Computed values

| Formula | Symmetry | Case | measured | Method | Result |
|---|---|---|---|---|---|
| In$_3$Al$_5$N$_8$ | P3m1 | - | - | DFT (PBEsol) | lattice constant a 3.260 Å; c-axis length 21.33 Å |
| CGeSi6 | P3m1 | P substituting for Ge, 1 in 4 | - | DFT (PBE) | lattice constant a 3.686 Å; c-axis length 12.24 Å; average nearest-neighbor distance at the 4-coordinate dopant site 2.309 Å; ΔV$_{atom}$/V$_{atom}$ -0.845 % |
| ScInAl2O6 | P-3m1 | Cl substituting for O (site 2 of 3), 1 in 24 | - | r2SCAN meta-GGA | lattice constant a 3.256 Å; c-axis length 12.07 Å; average distance from the dopant site to its nearest neighbor 2.234 Å; ΔV$_{atom}$/V$_{atom}$ 4.186 % |
| TaMoS$_4$ | P$\bar{6}$m2 | As on the S site ($\mathrm{As_{S}}$) (next to 3 Ta), 25% As | - | PBE+D3(BJ) | lattice constant a 3.134 Å; c-axis length 12.70 Å; average nearest-neighbor distance at the 3-coordinate dopant site 2.782 Å; ΔV$_{atom}$/V$_{atom}$ -0.147 % |
| Ge$_2$SSe | - | In on the Ge site ($\mathrm{In_{Ge}}$) (next to 2 S and 1 Se) in a sheet, 1 in 16 | - | DFT (PBEsol) | lattice constant a 3.862 Å; length of lattice vector b 4.035 Å; thickness t measured between outermost atomic centres 2.727 Å; average nearest-neighbor distance at the 3-coordinate dopant site 2.762 Å; relative change in area per atom -0.315 % |
| α-PbF$_2$ | - | - | a = 6.427, b = 3.891, c = 7.636 Å (diffraction, on the paper's own axes), density = 8240 kg/m³, or 8.24 g/cm³ (orthorhombic, 298 K) | DFT (PBE) | lattice constant a 6.570 Å; length of lattice vector b 3.943 Å; c-axis length 7.817 Å; ρ 8.042 g/cc; ⟨d$_{NN}$⟩ 2.440 Å; shortest interatomic distance d$_{min}$ 2.415 Å |
| beta-InGaO$_3$ | - | - | - | DFT (PBEsol) | lattice constant a 13.00 Å; length of lattice vector b 3.233 Å; c-axis length 6.019 Å; ρ 6.237 g/cc; ⟨d$_{NN}$⟩ 1.903 Å; β (conventional cell) 101.8 degrees |
| NbWSe$_4$ | P$\bar{6}$m2 | Sb on the Nb site ($\mathrm{Sb_{Nb}}$), 1 in 4 | - | rVV10 | lattice constant a 3.479 Å; c-axis length 13.07 Å; average nearest-neighbor distance at the 6-coordinate dopant site 2.789 Å; ΔV$_{atom}$/V$_{atom}$ 3.189 % |
| VWS₄ | P6̄m2, no. 187 | - | - | PBE+D3(BJ) | lattice constant a 3.147 Å; c-axis length 11.84 Å |
| SnGe$_5$N$_8$ | Pm | - | - | r2SCAN meta-GGA | lattice constant a 8.122 Å; length of lattice vector b 3.139 Å; c-axis length 8.208 Å; ρ 5.403 g/cc; ⟨d$_{NN}$⟩ 1.849 Å; β (conventional cell) 119.3 degrees |
| YInGa$_2$N$_4$ | I$\bar{4}$ | - | - | r2SCAN meta-GGA | lattice constant a 4.895 Å; c-axis length 9.287 Å |
| W$_4$S$_7$Se | P3m1 | Nb on the W site ($\mathrm{Nb_{W}}$) (site 1 of 4), 1 in 16 | - | PBE+D3(BJ) | lattice constant a 3.182 Å; c-axis length 24.27 Å; average nearest-neighbor distance at the 6-coordinate dopant site 2.436 Å; ΔV$_{atom}$/V$_{atom}$ 0.128 % |
| ilmenite-type NaNbO$_3$ | - | - | a = 5.343, c = 15.649 Å (time-of-flight powder neutron diffraction); NaNbO3 (lueshite, Pbcm): density = 4.575 g/cm³ (X-ray density) | DFT (PBE) | lattice constant a 5.384 Å; c-axis length 15.88 Å; ρ 4.096 g/cc; ⟨d$_{NN}$⟩ 1.997 Å; shortest interatomic distance d$_{min}$ 1.899 Å |
| Ga3AlSb4 | P3m1 | - | - | DFT (PBEsol) | lattice constant a 4.316 Å; c-axis length 14.21 Å; ρ 5.238 g/cc; ⟨d$_{NN}$⟩ 2.647 Å; shortest interatomic distance d$_{min}$ 2.645 Å |
| CuCrO$_2$ | C2/m | - | - | DFT (PBEsol) | lattice constant a 4.930 Å; length of lattice vector b 2.958 Å; c-axis length 5.962 Å |
| Cd$_2$ZnTe$_3$ | P3m1 | - | - | DFT (PBEsol) | lattice constant a 4.472 Å; c-axis length 11.01 Å; ρ 5.860 g/cc; ⟨d$_{NN}$⟩ 2.712 Å; shortest interatomic distance d$_{min}$ 2.625 Å |